Calculated properties

crystal, space group, case, theory, remark, result, experimental value
orthorhombic V₃CN₂, Amm2, -, r²SCAN, -, density 5.689 g/cc; mean nearest-neighbour distance 1.931 angstrom; a 2.688 angstrom; b 8.600 angstrom; cell length c 4.871 angstrom; mean first-shell distance at the V site 2.007 angstrom, -
SnGeS3, R-3, -, HSE, -, "theoretical direct gap E_g,dir 0.916 eV", SnGeS3 (P21/c): band gap 2.23 eV
B1 AlN, -, "(001) biaxial strain, ε = -0.5%", PET-OMat-S (machine-learned potential), -, volume 8.4 Å³/atom, unstrained AlN (P63mc): volume 10.43 Å³/atom (diffraction)
monoclinic ordered Ba₀.₅Ca₀.₅S₂, P2/c, -, MACE-MPA-0 (machine-learned potential), -, volume 27.0 Å³/atom, -
tetragonal Ti₄NiAg, P4/mmm, -, r²SCAN, without LO-TO splitting, highest-frequency Γ mode without LO–TO splitting 317 1/cm, -
WTi5C6, P-6m2, -, HSE, -, ΔE_f -0.24 eV per atom, -
trigonal RbCu₃Se₂, P3̄m1, -, r²SCAN, -, directionally averaged hole effective mass (harmonic mean) 0.597 m0, -
rhombohedral In₅PAs₂Sb₂, R3m, -, PET-MAD-S 1.6 (machine-learned potential), -, ΔE_f -0.29 eV per atom, -
orthorhombic Rb₃CuI₂, Immm, "(001) biaxial strain, ε = +1.5%", HSE, -, a 5.296 angstrom; b 7.517 angstrom; cell length c 15.54 angstrom; density 3.081 g/cc; mean nearest-neighbour distance 3.694 angstrom; d_min(Rb–first shell) 3.678 angstrom, -
trigonal Zr₂TaC₃, P3̄m1, -, PET-OMat-S (machine-learned potential), -, ΔE_f -0.87 eV per atom, -
Bi2As3P3S12, Pm, -, r²SCAN+D3(BJ), -, average distance d_avg from As to the 3 nearest atoms 2.376 angstrom; average distance d_avg from P to the 3 nearest atoms 2.253 angstrom, -
TaNi, P4/nmm, -, GGA-PBEsol, without LO-TO splitting, highest-frequency Γ mode without LO–TO splitting 226 1/cm, -
Sc2InAlN4, P3m1, -, WC, -, volume 13.6 Å³/atom, -
Cd4Zn2Se2Te3S, P1, -1% biaxial strain in the (100) plane, HSE, -, "theoretical direct gap E_g,dir 1.615 eV; strain energy 1.672 meV atom⁻¹; average in-plane stress (σ_xx + σ_yy)/2 (tensile > 0) -0.933 GPa", -
rhombohedral Pd₂CuSn₄, R3̄m, -, GGA-PBEsol, without LO-TO splitting, highest-frequency Γ mode without LO–TO splitting 223 1/cm, -
orthorhombic TaRu, Pmmn, same cell size and shape as MoRu, HSEsol, -, D(E) averaged from about 0.4 eV below to about 0.4 eV above E_F 0.846 states/eV per atom, -
monoclinic Sn₂Ge₂STe₂Se, Pm, -, r²SCAN+rVV10, -, average distance d_avg from Se to the 3 nearest atoms 2.585 angstrom; average distance d_avg from Te to the 3 nearest atoms 2.856 angstrom, -
triclinic Li₂CaMgBrCl₅, P1, -, r²SCAN, -, density 2.489 g/cc; mean nearest-neighbour distance 2.519 angstrom; a 6.504 angstrom; b 6.548 angstrom; cell length c 7.037 angstrom; average distance d_avg from Cl to the 4 nearest atoms 2.626 angstrom, -
tetragonal Ca₃Hf₂O₇, I4/mmm, -, revTPSS, doubtful: it includes the strain energy of another functional's geometry, ΔE_f -3.22 eV per atom, -
tetragonal AgCu₂Br₄, I4̄, -, PET-OMat-S (machine-learned potential), -, stiffness matrix element C44 9.27 GPa; Hill-averaged Poisson ratio 0.320; polycrystalline longitudinal sound velocity 2.151 km s⁻¹; isotropic aggregate V_S 1.107 km s⁻¹; θ_D^el 121.6 K, -
monoclinic Cs₄Au₂HCl, P2/m, -, HSE, -, theoretical VBM–CBM gap 2.92 eV, -
tetragonal InSn, P4/mmm, -2% [100] uniaxial strain, LDA, "doubtful: the k-mesh, or the interpolation on it, may be too coarse", volume 25.3 Å³/atom, -
tetragonal AgCuAl₃, I4mm, -, EAM (force field), -, volume 15.9 Å³/atom, -
rhombohedral NaRuF₆, R3̄, "(0001) biaxial strain, ε = -1%", r²SCANh, -, maximum local spin moment 2.248 μB, -